Calculated properties

C14 ZrAl2 in No. 194
functional: SCAN
unit-cell edge length a: 5.276 angstrom
unit-cell edge length c: 8.742 angstrom
measured: a = 5.282, c = 8.748 Å (Zn2Mg type)

MoF5 in No. 12
functional: optB86b-vdW
unit-cell edge length a: 9.529 angstrom
length of lattice vector b: 14.274 angstrom
unit-cell edge length c: 5.083 angstrom
β angle: 97.25 degrees
measured: a = 9.65, b = 14.245, c = 5.31 Å (293 K, powder XRD, on the paper's own axes)

GaSb
functional: RPBE
unit-cell edge length a: 6.284 angstrom
measured: a = 6.095 Å (zincblende)

epsilon-Cu3Sn in No. 63
functional: AM05
unit-cell edge length a: 5.436 angstrom
length of lattice vector b: 47.473 angstrom
unit-cell edge length c: 4.271 angstrom
measured: a = 5.521, b = 47.781, c = 4.334 Å (293 K, diffraction, on the paper's own axes)

gamma-InSe in No. 160
functional: revTPSS
remark: it relaxed far from the starting structure
unit-cell edge length a: 4.012 angstrom
unit-cell edge length c: 31.186 angstrom
measured: a = 4.005, c = 24.96 Å (rhombohedral, X-ray diffraction)

Rh2VSn in No. 139
functional: rev-vdW-DF2
unit-cell edge length a: 4.051 angstrom
unit-cell edge length c: 7.369 angstrom
measured: a = 4.062, c = 7.291 Å (diffraction)

Zr5Ge3 in No. 193
functional: PBE0
unit-cell edge length a: 8.064 angstrom
unit-cell edge length c: 5.575 angstrom
measured: a = 7.99 Å

Cs2HgSn3S8 in P212121
functional: SCAN
unit-cell edge length a: 7.739 angstrom
length of lattice vector b: 12.602 angstrom
unit-cell edge length c: 18.094 angstrom
measured: a = 7.667, b = 12.341, c = 17.901 Å (293 K, diffraction, on the paper's own axes)

jadarite NaLiHSiB3O8
functional: GGA-PBEsol
unit-cell edge length a: 6.759 angstrom
length of lattice vector b: 13.871 angstrom
unit-cell edge length c: 7.704 angstrom
β angle: 124.45 degrees

CsInTe2 in No. 15
functional: revPBE+D3
remark: it relaxed far from the starting structure
unit-cell edge length a: 12.382 angstrom
length of lattice vector b: 12.382 angstrom
unit-cell edge length c: 17.687 angstrom
β angle: 95.28 degrees

Pb3(B3O7)(NO3) in No. 62
functional: AM05
unit-cell edge length a: 10.558 angstrom
length of lattice vector b: 8.146 angstrom
unit-cell edge length c: 11.143 angstrom
measured: a = 10.348, b = 7.891, c = 11.212 Å (293 K, diffraction, on the paper's own axes)

LuPd3 in Pm-3m
functional: GGA-PBE
unit-cell edge length a: 4.089 angstrom
measured: a = 4.036 Å (diffraction)

GdAl2 in Fd-3m
functional: r²SCAN
unit-cell edge length a: 7.889 angstrom
measured: a = 7.9 Å (powder)

Nd10OSe14 in No. 142
functional: GGA-PBEsol
unit-cell edge length a: 15.512 angstrom
unit-cell edge length c: 20.495 angstrom
measured: a = 15.598, c = 20.629 Å (293 K, diffraction)

LaB4 in No. 127
functional: GGA-PBE
unit-cell edge length a: 7.311 angstrom
unit-cell edge length c: 4.183 angstrom
measured: a = 7.324, c = 4.181 Å (diffraction)

hübnerite (MnWO4)
functional: GGA-PBEsol
unit-cell edge length a: 4.706 angstrom
length of lattice vector b: 5.696 angstrom
unit-cell edge length c: 4.963 angstrom
β angle: 91.07 degrees
measured: a = 4.83, b = 5.76, c = 4.998 Å (300 K, neutron powder diffraction, on the paper's own axes)

Li2SiO3 in No. 36
functional: PBE0
unit-cell edge length a: 9.362 angstrom
length of lattice vector b: 5.375 angstrom
unit-cell edge length c: 4.673 angstrom
measured: a = 9.394, b = 5.404, c = 4.649 Å (298 K, diffraction, on the paper's own axes)

Cs2AgF4 in Cmce
functional: PBE0
unit-cell edge length a: 14.248 angstrom
length of lattice vector b: 6.589 angstrom
unit-cell edge length c: 6.589 angstrom

ilmenite (FeTiO3)
functional: GGA-PBE
unit-cell edge length a: 5.081 angstrom
unit-cell edge length c: 14.077 angstrom
measured: a = 5.086, c = 14.077 Å (powder X-ray diffraction)

delafossite CuInO2 in No. 166
functional: BEEF-vdW
unit-cell edge length a: 3.371 angstrom
unit-cell edge length c: 17.608 angstrom
measured: a = 3.292, c = 17.388 Å (delafossite)

α-Mg3Sb2
functional: HSE
unit-cell edge length a: 4.571 angstrom
unit-cell edge length c: 7.220 angstrom
measured: a = 4.54, c = 7.23 Å (trigonal)

Rh2TiSn in No. 139
functional: revPBE
unit-cell edge length a: 4.169 angstrom
unit-cell edge length c: 7.405 angstrom

Li2PbGeS4 in No. 121
functional: DFT-LDA
unit-cell edge length a: 6.421 angstrom
unit-cell edge length c: 7.593 angstrom
measured: a = 6.522, c = 7.76 Å (tetragonal, 173 K)

Li2SO4·H2O in P21
functional: optB86b-vdW
unit-cell edge length a: 5.466 angstrom
length of lattice vector b: 4.819 angstrom
unit-cell edge length c: 8.153 angstrom
β angle: 107.04 degrees
measured: a = 5.448, b = 4.834, c = 8.141 Å (single crystal, 90 K, single-crystal X-ray diffraction, on the paper's own axes)

C15 LaPt2 in No. 227
functional: vdW-DF-cx
unit-cell edge length a: 7.762 angstrom
measured: a = 7.755 Å (diffraction)

Cd4As2Br3 in No. 205
functional: HSE06+D3
unit-cell edge length a: 12.537 angstrom
measured: a = 12.625 Å (150 K, diffraction)

C40 NbSi2 in P6222
functional: DFT-LDA
unit-cell edge length a: 4.745 angstrom
unit-cell edge length c: 6.534 angstrom
measured: a = 4.785, c = 6.576 Å (CrSi2 type (C40), X-ray diffraction)

alpha-Sm in R-3m
functional: GGA-PBEsol
unit-cell edge length a: 3.581 angstrom
unit-cell edge length c: 25.798 angstrom
measured: a = 3.629, c = 26.2 Å (rhombohedral)

orthorhombic LiInS2
functional: vdW-DF2
unit-cell edge length a: 7.085 angstrom
length of lattice vector b: 8.211 angstrom
unit-cell edge length c: 6.699 angstrom
measured: a = 6.874, b = 8.033, c = 6.462 Å (orthorhombic wurtzite-type (beta-NaFeO2 type), Pna21 setting, X-ray diffraction, on the paper's own axes)

zircon-type YAsO4 in I41/amd
functional: vdW-DF-cx
unit-cell edge length a: 7.058 angstrom
unit-cell edge length c: 6.298 angstrom
measured: a = 7.039, c = 6.272 Å (chernovite, single crystal)

tetragonal Mo2N
functional: LAK
unit-cell edge length a: 4.305 angstrom
unit-cell edge length c: 7.964 angstrom
measured: a = 4.21, c = 8.06 Å (tetragonal)

vysotskite (PdS)
functional: r2SCANh
unit-cell edge length a: 6.457 angstrom
unit-cell edge length c: 6.622 angstrom
measured: a = 6.44, c = 6.64 Å (PdS type)